When orthorhombic Sn2GeSi [Pmm2, #25] (+3% biaxial strain in the (001) plane) is calculated with PBEsol, the mean atomic volume is 28.4 Å³ per atom.

We ran PET-OMat-S (machine-learned potential) on In2GaAs3 [Cc] and found that its mean atomic volume is 27.6 Å³ per atom.

We ran GFN1-xTB (tight binding) on Ti2CN [P4/mmm] and found that its mean atomic volume is 9.5 Å³ per atom.

When In2Ga2As3Sb [R3m] is calculated with r²SCAN, the mean atomic volume is 27.2 Å³ per atom.

When unstrained CdTiO3 (R-3) is measured, the volume is 11.85 Å³/atom (diffraction). When ilmenite CdTiO3 (-2% biaxial strain in the (0001) plane) is calculated with PBEsol, the mean atomic volume is 11.5 Å³ per atom.

When unstrained NiS2 (Pa-3) is measured, the volume is 15.33 Å³/atom (diffraction). When vaesite (NiS2) (+1% biaxial strain in the (001) plane) is calculated with PBEsol, the mean atomic volume is 14.2 Å³ per atom.

Experimentally, PbO (P4/nmm) has a volume of 19.68 Å³/atom (77 K, diffraction). When PbO [Fm-3m] is calculated with rev-vdW-DF2, the mean atomic volume is 17.8 Å³ per atom.

When tetragonal GeBiSbTe4 [I-4m2, #119] is calculated with PBEsol, the mean atomic volume is 31.5 Å³ per atom.

As measured, unstrained AlAs (F-43m) has a volume of 22.67 Å³/atom (diffraction). When zinc-blende AlAs [F-43m, #216] (-1.2% uniaxial strain along [001]) is calculated with GFN1-xTB (tight binding), the mean atomic volume is 21.7 Å³ per atom.

When cubic NaLaTi2O6 [Fm-3m, #225] (at 3 GPa) is calculated with r²SCAN, the mean atomic volume is 11.5 Å³ per atom.

When CuZn (Pm-3m) at ambient pressure is measured, the volume is 12.77 Å³/atom (diffraction). When beta-brass (CuZn) [Pm-3m, #221] (at 10 GPa) is calculated with rSCAN, the mean atomic volume is 11.7 Å³ per atom.

When L12 LuAl3 [Pm-3m, #221] is calculated with LDA, the mean atomic volume is 17.3 Å³ per atom.

We ran PBEsol on Zn2STe [P3m1] and found that its mean atomic volume is 23.5 Å³ per atom.

We ran PET-OMat-S+D3(BJ) (machine-learned potential) on WMoSe4 [Pmmn] and found that its mean atomic volume is 19.9 Å³ per atom.

We ran PET-OMAD-S (machine-learned potential) on Nb3Mo3C4 [P4mm] and found that its mean atomic volume is 12.0 Å³ per atom.

Measurements on Si (Fd-3m) find a volume of 20.02 Å³/atom (diffraction). We ran PBEsol on diamond cubic Si [Fd-3m] and found that its mean atomic volume is 20.1 Å³ per atom.

We ran PET-MAD-S 1.6 (machine-learned potential) on Ta2GaC MAX phase [P63/mmc] and found that its mean atomic volume is 14.1 Å³ per atom.

We ran rigid-ion Morse (force field) on rhombohedral Mn2ZrTiO6 [R3, #146] and found that its mean atomic volume is 11.9 Å³ per atom.

Experiment gives AgCrSe2 (R3m) a volume of 20.74 Å³/atom (300 K, diffraction). We ran PBEsol on rhombohedral AgCrSe2 [R3m, #160] and found that its mean atomic volume is 20.2 Å³ per atom.

When unstrained FeSb2 (Pnnm) is measured, the volume is 20.32 Å³/atom (diffraction). We ran MACE-MPA-0 (machine-learned potential) on orthorhombic FeSb2 [Pnnm, #58] (-2.25% biaxial strain in the (010) plane) and found that its mean atomic volume is 19.5 Å³ per atom.

When tetragonal RuCo4Si10 [I4/mmm, #139] (+2% biaxial strain in the (001) plane) is calculated with PET-OMat-S (machine-learned potential), the mean atomic volume is 13.6 Å³ per atom.

When orthorhombic In3GaSb2P2 [Cmm2, #35] (at 3 GPa) is calculated with PET-MAD-S 1.6 (machine-learned potential), the mean atomic volume is 27.2 Å³ per atom.

When AgAu2Sn [F-43m] is calculated with PBEsol, the mean atomic volume is 18.6 Å³ per atom.

When monoclinic Lu4ZrO4Se4 [C2/m, #12] is calculated with MACE-MPA-0 (machine-learned potential), the mean atomic volume is 18.9 Å³ per atom.

We ran PBEsol on cubic BaSrTi2O6 [Fm-3m, #225] (-0.75% uniaxial strain along [111]) and found that its mean atomic volume is 12.2 Å³ per atom.

Experiment gives Cu (Fm-3m) a volume of 11.81 Å³/atom (diffraction). When 4H-Cu [P63/mmc, #194] is calculated with EAM (force field), the mean atomic volume is 11.9 Å³ per atom.

When tetragonal SnGe [I-4m2, #119] (at 2 GPa) is calculated with LDA, the mean atomic volume is 22.0 Å³ per atom.

When unstrained TiS2 (P-3m1) is measured, the volume is 19.14 Å³/atom (diffraction). We ran GFN1-xTB (tight binding) on TiS2 [P-3m1] (+1.5% uniaxial strain along [11-20]) (remark: doubtful: it relaxed to a cell whose proportions differ from the given one's by over 8%) and found that its mean atomic volume is 17.5 Å³ per atom.

We ran LDA on monoclinic InGa5As3Sb3 [Cm, #8] and found that its mean atomic volume is 25.8 Å³ per atom.

In the lab, TiH2 (Fm-3m) shows a volume of 7.25 Å³/atom (diffraction). When δ-TiH2 [Fm-3m] is calculated with PBEsol, the mean atomic volume is 7.0 Å³ per atom.

Measurements on BaTiO3 (P4mm) find a volume of 12.81 Å³/atom (298 K, diffraction). We ran PET-OMat-S (machine-learned potential) on tetragonal BaTiO3 [P4mm, #99] and found that its mean atomic volume is 13.5 Å³ per atom.

We ran PET-MAD-S 1.6 (machine-learned potential) on cubic Rb2PbClF6 [Fm-3m, #225] and found that its mean atomic volume is 21.8 Å³ per atom.